With B3LYP, we obtain for 8H-SiC (space group P63mc) a theoretical widest gap near the Fermi level of 3.419 eV and a theoretical gap between filled and empty levels of 3.419 eV. In experiments on it, the band gap is 2.86 eV (8H, indirect, exciton gap). Calculations on ordered Cd0.75Hg0.25S (space group Pm) with r2SCAN+rVV10 yield a theoretical widest gap near the Fermi level of 1.026 eV and a theoretical gap between filled and empty levels of 1.026 eV. Calculations on Sn_V in Mg3V2O8 (magnesium orthovanadate) (space group R-3m) (1 out of 4) with optB86b-vdW+U yield a theoretical widest gap near the Fermi level of 3.291 eV and a theoretical gap between filled and empty levels of 0.000 eV. Experimentally, undoped Mg3V2O8 (Cmce) has an optical gap of 3.85 eV (fundamental absorption boundary, optical absorption). With HSE06, we obtain for Ti_Al in chalcopyrite copper aluminum disulfide (space group I-42d) (1 out of 8) (remark: doubtful) a theoretical widest gap near the Fermi level of 2.096 eV. In experiments on undoped CuAlS2 (chalcopyrite, I-42d), the band gap is 3.49 eV (direct). With HSE06, we obtain for a neutral O vacancy (2-fold site) in BaO8Cl2 (space group Fddd) (44-atom cell) a theoretical widest gap near the Fermi level of 7.445 eV and a theoretical gap between filled and empty levels of 7.445 eV. With DSH, we obtain for Ru substituting for Hf in HfGeO4 (space group I41/a) (25% Ru) a theoretical widest gap near the Fermi level of 3.858 eV, a theoretical gap between filled and empty levels of 3.858 eV and a net spin moment of the cell of 2 μB. With PBEsol, we obtain for Ta_Ge in pyrite-type GeN2 (space group Pa-3) (1 out of 8) a theoretical widest gap near the Fermi level of 0.977 eV and a theoretical gap between filled and empty levels of 0.000 eV. Calculations on Si_Se in wurtzite zinc selenide (1 out of 18) with HISS yield a theoretical widest gap near the Fermi level of 1.004 eV, a theoretical gap between filled and empty levels of 0.994 eV, a net spin moment of the cell of 2 μB and a largest spin moment on one atom of 0.525 μB. When undoped ZnSe (wurtzite, P63mc) is measured, the band gap is 2.8 eV (0 K, direct). With HSE06, we obtain for P_N (site 4 of 5) in Sc3GaAlN5 (space group R3m) (1 out of 20) a theoretical widest gap near the Fermi level of 1.391 eV and a theoretical gap between filled and empty levels of 1.391 eV. With SG4, we obtain for neutral H_i in alpha-niobium dioxide (48-atom supercell) a theoretical widest gap near the Fermi level of 0.298 eV and a theoretical gap between filled and empty levels of 0.000 eV. In experiments on undoped NbO2 (I41/a), the band gap is 0.88 eV. With SG4, we obtain for Ca2Al2O5 (dicalcium aluminate) (space group Fmmm) a theoretical widest gap near the Fermi level of 3.409 eV and a theoretical gap between filled and empty levels of 3.409 eV. With DD-RSH-CAM+SOC, we obtain for Te_Se (site 3 of 3) in ordered GeS0.5Se1.5 (space group Cm) (Te doping level: 8.33%) a theoretical widest gap near the Fermi level of 2.382 eV and a theoretical gap between filled and empty levels of 2.382 eV. With HISS, we obtain for Te_Se (site 1 of 3) in ordered Cd0.25Hg0.75Se (space group Pmn21) (1 out of 16) a theoretical widest gap near the Fermi level of 0.612 eV and a theoretical gap between filled and empty levels of 0.612 eV. Calculations on neutral O_i in MgCd2S2Te (space group P3m1) (24-atom supercell) with RS-DDH+SOC yield a theoretical widest gap near the Fermi level of 1.516 eV and a theoretical gap between filled and empty levels of 1.516 eV. With HSEsol+SOC, we obtain for In substituting for Al in Ga3AlP4 (space group I212121) (1 in 4) a theoretical widest gap near the Fermi level of 2.123 eV and a theoretical gap between filled and empty levels of 2.123 eV. With LDA, we obtain for KYGeS4 (space group P21) a theoretical widest gap near the Fermi level of 2.333 eV and a theoretical gap between filled and empty levels of 2.333 eV. Experimentally, it has a band gap of 3.15 eV. With r2SCANh, we obtain for Cd7Se2Te5 (space group R3m) a theoretical widest gap near the Fermi level of 1.218 eV and a theoretical gap between filled and empty levels of 1.218 eV. In experiments on Cd7Se2Te5 (alloy, F-43m), the band gap is 1.39 eV (film, 295 K, band-edge). With RS-DDH, we obtain for neutral Mg_Al (site 3 of 6) in MgAl10O16 (space group R3m) (27-atom supercell) a theoretical widest gap near the Fermi level of 6.769 eV, a theoretical gap between filled and empty levels of 0.000 eV, a net spin moment of the cell of 1 μB and a largest spin moment on one atom of 0.138 μB. With HSE06, we obtain for In_Pb (next to 2 S and 4 Se) in Pb7S2Se2Te3 (space group P-1) (1 out of 14) a theoretical widest gap near the Fermi level of 0.401 eV and a theoretical gap between filled and empty levels of 0.000 eV. With r2SCAN, we obtain for ThIn2PbTe4 (space group P2/m) a theoretical widest gap near the Fermi level of 0.687 eV and a theoretical gap between filled and empty levels of 0.687 eV. With r2SCAN, we obtain for MgCd2ZnTe4 (space group Pmm2) a theoretical widest gap near the Fermi level of 1.676 eV and a theoretical gap between filled and empty levels of 1.676 eV. Calculations on Mg3Hg2ZnTe6 (space group P3m1) with MGGAC yield a theoretical widest gap near the Fermi level of 1.416 eV and a theoretical gap between filled and empty levels of 1.416 eV. Calculations on hexagonal cadmium telluride with SOGGA yield a theoretical widest gap near the Fermi level of 0.627 eV and a theoretical gap between filled and empty levels of 0.627 eV. Experimentally, CdTe (P63mc) has a band gap of 1.47 eV (film, UV-Vis absorption). Calculations on In2SiS3 (space group P-1) with vdW-DF-cx yield a theoretical widest gap near the Fermi level of 1.463 eV and a theoretical gap between filled and empty levels of 1.463 eV.